DFT results

| crystal | space group | case | method | remark | result | experiment |
|---|---|---|---|---|---|---|
| β-Li3TaO4 | C2/c | substitutional vanadium impurity at the Ta site, 1 in 4 | DFT-r2SCAN | - | energy of substitution 1.97 eV | - |
| BiInMn2O6 | R3 | Fe substituting for Mn (site 1 of 2), 1 in 8 | r2SCAN+rVV10 | doubtful: it includes the strain energy of another functional's geometry | energy of substitution 1.62 eV | - |
| orthorhombic Ag2GeTe3 | Cmc21 | (0 1 0)-oriented surface, 7.6 Å film | DFT-HSE06 | - | valence band maximum below the vacuum level 5.57 eV | - |
| tetragonal FeAlGe | P4/nmm | (0 0 1)-oriented surface, 16.4 Å film | DFT-HSE06 | doubtful: it includes the strain energy of another functional's geometry | surface energy σ 1.48 J/m² | - |
| PdNiSb4 | P21/c | - | GAM | - | volume per atom 23.0 Å³/atom | - |
| orthorhombic Sc3RhCo2Ge3 | Amm2 | (0 1 0)-oriented surface, 5.5 Å film | r2SCAN+rVV10 | doubtful: the cells may be in different spin or electronic states, so their differences needn't come from the stated change | surface energy σ 2.19 J/m² | - |
| monoclinic Cd2Hg4Se3Te3 | Cm | neutral V_Te center (next to 1 Cd and 3 Hg), 36-atom cell | rMS-RPBEl | - | calculated max. energy gap near EF 0.511 eV; calculated ε(lowest unoccupied) − ε(highest occupied) 0.511 eV | - |
| tetragonal Sc4Zn | I4/mmm | - | DFT-r2SCAN | - | unit cell dimension a 3.272 Å; lattice parameter c 21.12 Å; density ρ 3.602 g/cm³; average nearest-neighbor distance 3.032 Å; minimum nearest-neighbour distance 2.872 Å | - |
| Al5PSb4 | R3m | (11-20) surface, 8.5 Å film | DFT-r2SCAN | - | surface energy σ 0.61 J/m² | - |
| orthorhombic LaZrCo10 | Pmmm | neutral H_i center, 24-atom cell, from the pure elements | DFT-PBEsol | - | formation energy E_f -0.18 eV | - |
| tetragonal Sc2CuAl | P4/mmm | neutral V_Sc center, 32-atom cell | DFT-HSE06 | - | near-Fermi-level density of states (DOS, window half-width ≈ 0.4 eV) 0.475 states/eV per atom | - |
| hexagonal BaO | P63/mmc | (10-10)-oriented surface, 15.6 Å film | r2SCAN+D3(BJ)-ATM | - | calculated energy band gap 2.08 eV | bulk BaO (rocksalt, Fm-3m): band gap = 4.0 eV |
| In2Al5As7 | Cm | neutral Al vacancy (site 5 of 5), 42-atom cell, from the pure elements | DFT-r2SCAN | - | formation energy E_f 4.51 eV | - |
| trigonal Zr2C | P-3m1 | neutral V_Zr center, 27-atom cell, C-rich | TM | doubtful: it includes the strain energy of another functional's geometry | formation energy E_f 4.05 eV | - |
| tetragonal ordered Mg0.2Cd0.8S | I-4 | Te_S center (next to 3 Cd and 1 Mg), 20% Te | LC-ωPBE | - | calculated max. energy gap near EF 6.945 eV; calculated ε(lowest unoccupied) − ε(highest occupied) 6.945 eV | - |
| monoclinic Fe2Ni5 | C2/m | (1 0 0)-oriented surface, 5.0 Å film | DFT-PBEsol | - | average nearest-neighbor distance 2.382 Å; film thickness t from the outermost nuclear positions 4.050 Å; minimum nearest-neighbour distance 2.369 Å | - |
| tetragonal PtNi2Ga | I-4m2 | neutral Pt_Ni center (site 2 of 2), 32-atom cell, from the pure elements | DFT-PBEsol | - | formation energy E_f 0.30 eV | - |
| tetragonal Hf2NbGe | P4/mmm | - | DFT-r2SCAN | - | enthalpy of formation -0.37 eV/atom | - |
| SrMg2Pd | Cmcm | neutral H interstitial, 32-atom cell | r2SCAN+D3(BJ)-ATM+SOC | - | near-Fermi-level density of states (DOS, window half-width ≈ 0.4 eV) 0.506 states/eV per atom | - |
| MgHgI2 | R-3m | - | DFT-HSE06 | - | calculated minimum vertical band gap 3.870 eV | - |
| MgAu8Al2 | C2/m | (100) surface, 13.8 Å film | DFT-PBEsol | - | average nearest-neighbor distance 2.639 Å; film thickness t from the outermost nuclear positions 12.05 Å; minimum nearest-neighbour distance 2.498 Å | - |
| cubic Nb6MnAl | Pm-3 | neutral Al_Nb center, 32-atom cell | DFT-PBEsol | doubtful | maximum local spin moment 0.261 μ_B | - |
| trigonal MgSc2SnO6 | P-3m1 | - | BLYP | - | CBM effective mass 0.60 m0 | - |
| MnSn | P6/mmm | (10-11) surface, 7.4 Å film | DFT-PBEsol | - | near-Fermi-level density of states (DOS, window half-width ≈ 0.2 eV) 0.784 states/eV per atom; near-EF spin polarization -45.31 %; maximum local spin moment 3.385 μ_B | - |
| Hf2ZrVN4 | R3m | (11-20) surface, 7.9 Å film | r2SCAN+SOC | - | near-Fermi-level density of states (DOS, window half-width ≈ 0.2 eV) 0.509 states/eV per atom | - |
| trigonal Nb2W2S5Te3 | P3m1 | neutral S_Te center (site 2 of 3), 36-atom cell, from the pure elements | rVV10 | - | formation energy E_f -1.57 eV | - |
| tetragonal Cu2InMnSe4 | I-42m | Co_Mn center, 1 in 4 | DFT-HSE06 | - | total spin moment ms of the cell 14 μ_B; maximum local spin moment 4.387 μ_B | - |
| tetragonal SnC5Si2 | I-4 | - | SevenNet-0 (machine-learned potential) | - | c44 173.9 GPa; max. Γ phonon freq. (computed cell) 936.1 cm^-1; polycrystalline Poisson's ratio ν (Hill average) 0.273; empirically predicted hardness HV 19.73 GPa; polycrystalline longitudinal sound velocity 9.387 km s⁻¹; transverse elastic wave velocity in the polycrystal 5.244 km s⁻¹ | - |
| monoclinic La3Ag4Sn2Ge2 | C2/m | (1 1 0)-oriented surface, 19.4 Å film | DFT-PBEsol | - | near-Fermi-level density of states (DOS, window half-width ≈ 0.2 eV) 0.480 states/eV per atom | - |
| tetragonal ordered Hf2In0.5Ga0.5 | P4/mcc | - | r2SCAN+SOC | - | near-Fermi-level density of states (DOS, window half-width ≈ 0.4 eV) 0.947 states/eV per atom | - |
| MgBi2O6 | P42/mnm | - | DFT-HSE06 | - | calculated energy band gap 1.21 eV | band gap = 1.8 eV (powder, optical band gap) |
| tetragonal Sc3CoZn2 | P4/mmm | (1 1 0)-oriented surface, 6.8 Å film | DFT-HSE06 | - | near-Fermi-level density of states (DOS, window half-width ≈ 0.2 eV) 0.525 states/eV per atom; near-EF spin polarization 7.28 %; maximum local spin moment 1.657 μ_B | - |